| Formula | Symmetry | Case | measured | Functional | Remark | Result |
|---|---|---|---|---|---|---|
| Ba3B2Ti3O12 | P-62m | +1.6% biaxial strain parallel to (0001), zero out-of-plane strain | - | r²SCAN | - | calculated direct band gap 2.888 eV |
| SbSBr | C2/m | at 2 GPa | SbSBr (Pnma) at ambient pressure: optical gap = 2.2 eV (approximate, light absorption) | HSE06+D3 | - | calculated direct band gap 2.216 eV |
| MgCd4Te5 | I-4m2 | - | - | rev-vdW-DF2 | - | calculated direct band gap 0.823 eV |
| Sc2O2S | P-3m1 | +1.5% biaxial strain parallel to (0001) | - | HSE06 | - | calculated direct band gap 3.946 eV |
| SrCuH3 | Cmc21 | - | - | HSE06 | - | calculated direct band gap 2.069 eV |
| Mg3Sn3Zn2O8 | P4mm | - | - | optB88-vdW+U | - | calculated direct band gap 1.465 eV |
| CaGeP2 | I-42d | - | - | HSE06 | - | calculated direct band gap 2.352 eV |
| stannite ZnCu2GeS4 | - | uniaxial strain ∥ [001]: +1.6% | unstrained ZnCu2GeS4 (stannite, I-42m): band gap = 2.25 eV (300 K, direct) | HLE17 | - | calculated direct band gap 1.143 eV |
| chalcopyrite CdSnAs2 | I-42d | - | band gap = 0.26 eV (chalcopyrite, 298 K) | HSE06 | - | calculated direct band gap 0.283 eV |
| Ba2Ag5LaSe5S | Cm | -1% biaxial strain in the (010) plane | - | r²SCAN50 | - | calculated direct band gap 4.684 eV |
| Au3PS4 | I-42m | - | - | HSE06 | doubtful | calculated direct band gap 0.920 eV |
| MgCa3O4 | P-43m | - | - | GAM | - | calculated direct band gap 2.900 eV |
| IrCsSe2 | R-3m | constrained to the CsIrS2 lattice | - | DD-RSH-CAM | - | calculated direct band gap 2.303 eV |
| TlLiCs2Cl6 | Fm-3m | - | - | DD-RSH-CAM | - | calculated direct band gap 4.416 eV |
| Al2Sr3As3P | C2 | +2.4% strain along [100], no Poisson relaxation | - | GLLB-SC | - | calculated direct band gap 2.579 eV |
| Ga2Br4ICl | Cm | - | - | DD-r²SCANH | - | calculated direct band gap 4.319 eV |
| Al4CdP4S | R3m | - | - | HSE06 | - | calculated direct band gap 3.240 eV |
| CuNa2RbO2 | I4mm | - | - | r²SCAN | - | calculated direct band gap 2.390 eV |
| Cu3N | Pm-3m | +0.75% biaxial strain in the (001) plane | Cu3N (Pm-3m): smallest direct gap = 2.21 eV (film, deposited in pure N2 at 3.5 Pa, Tauc plot) | HISS | - | calculated direct band gap 2.049 eV; E(ε) − E(0) 1.348 meV atom⁻¹; average in-plane normal stress (+ tensile, − compressive) 2.048 GPa |
| ZrRb2Cl2I4 | C2/m | +1.5% biaxial strain parallel to (001) | - | r²SCAN | - | calculated direct band gap 2.336 eV |
| theta-Al2O3 | - | - | Al2O3 (R-3c): band gap = 9.0 eV | HSE06 | - | calculated direct band gap 6.890 eV |
| Al4CdP4Se | R3m | - | - | HSE06 | - | calculated direct band gap 3.100 eV |
| CrVO4-type AlPO4 | - | - | - | DD-r²SCANH | - | calculated direct band gap 9.573 eV |
| In2KCsO2 | Cm | - | - | HISS | - | calculated direct band gap 2.097 eV |